Computed values

PBE+U predicts that RbBe3FeF9 (P1) has a largest atomic spin magnetic moment of 3.800 μ_B.
DFT (r2SCAN) predicts that Sr4MnRe2O12 (R3m) has a largest atomic spin magnetic moment of 4.200 μ_B.
DFT-PBEsol predicts that MnFeAs (P-62m) has a largest atomic spin magnetic moment of 3.023 μ_B. Experiment gives MnFeAs (Cu2Sb type, P4/nmm) an ordered moment of 3.6 μB (for Mn, M(II) site, mainly Mn).
DFT-PBEsol gives CeAgCuGe2 (I-4m2) a largest atomic spin magnetic moment of 0.718 μ_B.
DFT-PBEsol predicts that TaTiV2O8 (Cm) has a largest atomic spin magnetic moment of 1.006 μ_B.
hybrid DFT (HSE06) gives Lu2CoZrO6 (Fm-3m) a largest atomic spin magnetic moment of 0.746 μ_B.
DFT (r2SCAN) gives a sheet of VS2 (on the lattice of NbS2) a largest atomic spin magnetic moment of 1.026 μ_B.
DFT-PBE predicts that MnGe3S2Se2 (Imm2) (-1.5% biaxial strain in the (001) plane) has a largest atomic spin magnetic moment of 4.299 μ_B, a strain energy of 5.062 meV per atom and an avg. in-plane stress (+ = tension) of -2.559 GPa.
DFT-PBEsol predicts that SrCaHfMnO6 (Pmmm) (on the lattice of SrCaTiMnO6) has a largest atomic spin magnetic moment of 2.574 μ_B.
DFT (LDA) gives monoclinic MnSb2S4 (C2/m) (+0.75% biaxial strain in the (001) plane) a largest atomic spin magnetic moment of 4.151 μ_B.
PBE+U predicts that Ni3Bi4O6F6 (I-43m) has a largest atomic spin magnetic moment of 1.820 μ_B.
PBE+U gives BaSr3VO6 (R-3c) a largest atomic spin magnetic moment of 0.980 μ_B.
DFT (r2SCAN) gives brownmillerite Sr2MnGaO5 a largest atomic spin magnetic moment of 3.750 μ_B. Experimentally, it has an ordered moment of 3.16 μB (for Mn, neutron powder diffraction).
DFT-PBE gives Na4RuIrO6 (C2) (+1% uniaxial strain along [100]) a largest atomic spin magnetic moment of 1.584 μ_B.
DFT (r2SCAN) predicts that Ba2CaIrO6 (Fm-3m) (+0.8% uniaxial strain along [001]) (remark: not the ground state) has a largest atomic spin magnetic moment of 0.000 μ_B.
PBE0 gives Mn3TeO6 (R-3) (remark: not the ground state) a largest atomic spin magnetic moment of 4.578 μ_B.
HSE06+D3(BJ) gives hexagonal Gd2O3 (P-3m1) (-4.5% uniaxial strain along [1-100]) a largest atomic spin magnetic moment of 6.837 μ_B.
HSE03 gives rock-salt MnS (Fm-3m) (on the lattice of CdS) a largest atomic spin magnetic moment of 4.595 μ_B. In the lab, unstrained MnS (α, Fm-3m) shows an ordered moment of 5 μB (for Mn, 4.2 K).
DFT-PBEsol predicts that Dy2Hf2O7 (Fd-3m) (+1.5% uniaxial strain along [110], other dimensions held) has a largest atomic spin magnetic moment of 4.820 μ_B and a stress along the uniaxial loading direction (positive for tension) of 4.372 GPa.
rSCAN predicts that V2SSe2 (P-3m1) (at 1 GPa) has a largest atomic spin magnetic moment of 1.973 μ_B.
PBE+U gives MgMn2F10 (C2) a largest atomic spin magnetic moment of 2.910 μ_B.
mBJ predicts that ScBi2FeO6 (R3) (+3% biaxial strain in the (0001) plane, other dimensions held) has a largest atomic spin magnetic moment of 4.114 μ_B.
DFT-PBE gives Mn3Co20B6 (Fm-3m) a largest atomic spin magnetic moment of 3.040 μ_B.
DFT-PBEsol gives LiNiPO4 (lithium nickel phosphate) (R-3) a largest atomic spin magnetic moment of 1.590 μ_B. Experiment gives LiNiPO4 (olivine, Pnma) an ordered moment of 2.2 μB (for Ni).